formula, symmetry, system, theory, remark, result, measured
BaIr2BAs, I4mm, -, HSE06 hybrid DFT, -, cell volume per atom 19.2 Å3/atom, -
NbTi₃N₂, "Imm2, no. 44", -, DFT (PBEsol), "doubtful: the average over energy may be far from the value at the Fermi level itself, and can even change the other way", density of states N(E) averaged over approximately E_F ± 0.2 eV 0.534 states/eV per atom, -
ScTa2Fe3, P4/mmm, -, DFT-LDA, -, net magnetic moment μ 0.16 μB/atom, -
W₂Cr₃V, "Amm2, no. 38", -, DFT (PBEsol), -, density of states N(E) averaged over approximately E_F ± 0.4 eV 0.569 states/eV per atom; G_H 117.5 GPa; VRH Young's modulus 309.2 GPa; maximum zone-centre phonon frequency ω_max of the modelled cell 355.8 cm⁻¹; formation energy referenced to the I4/mmm phases of V₂W and Cr₂W -42.82 meV per atom; VRH Poisson's ratio 0.315, -
Cu₂SrSiS₃Se, "P1, no. 1", -, r2SCAN meta-GGA, -, cell volume per atom 21.3 Å3/atom, -
Bi₅SbWO₁₂, "P1, no. 1", -, r2SCAN meta-GGA, -, ΔE_f -1.54 eV/atom, -
zinc-blende SiGe, F-43m, +0.75% uniaxial strain along [110], HSE06 hybrid DFT, -, calculated min. direct gap 2.517 eV, -
Si₃C₂, "Cm, no. 8", "+1.6% (001) biaxial strain, out-of-plane dimension fixed", r2SCAN meta-GGA, -, density of states N(E) averaged over approximately E_F ± 0.2 eV 0.143 states/eV per atom; ΔE vs. the undeformed cell 6.777 meV per atom; half-trace of the in-plane stress tensor (compression negative) 5.491 GPa, -
TiGeO₄, "Cmmm, no. 65", -, DFT (PBEsol), doubtful: two programs disagree under PBEsol, "κ_l,avg (300 K) 18.39 W m-1 K-1; Tr(κ_L)/3 at 300 K with zero isotopic mass variance 18.68 W m-1 K-1", -
wurtzite ZnTe, P63mc, at 2 GPa, TASK, -, calculated min. direct gap 2.738 eV, "ZnTe (P63mc): band gap 2.3 eV (nanostructure, micro-photoluminescence of single nanowires at room temperature)"
MoTeS₄, "P2/m, no. 10", +2% equibiaxial strain in (100), rVV10, doubtful: it relaxed to a cell whose proportions differ from the given one's by over 8%, calculated electronic band gap 0.00 eV, -
InY₂La, "Pmm2, no. 25", -, DFT (PBEsol), -, density of states N(E) averaged over approximately E_F ± 0.2 eV 1.404 states/eV per atom; mean carrier speed at the Fermi energy 2.369 10⁵ m/s; G_H 22.49 GPa; VRH Young's modulus 57.73 GPa; Drude plasma energy ħω_p averaged over directions 3.285 eV; ρ × λ (directional average) 14.30 10⁻¹⁶ Ω m², -
TaZr₅, "P6̄2m, no. 189", -, r2SCAN meta-GGA, -, ΔE_f 0.10 eV/atom, -
GaPbTlH₆, "P3m1, no. 156", -, DFT (PBEsol), -, electron band mass 0.41 m0, -
ordered Hf₀.₆Zr₀.₄S₁.₂Se₀.₈, "P3m1, no. 156", under 2 GPa, HSE06+D3(BJ), without LO-TO splitting, highest Γ-point phonon frequency 371 cm⁻¹, -
Al₆As₅Sb, "P4̄m2, no. 115", -, DFT-LDA, doubtful, directionally averaged hole effective mass (harmonic mean) 0.257 m0, -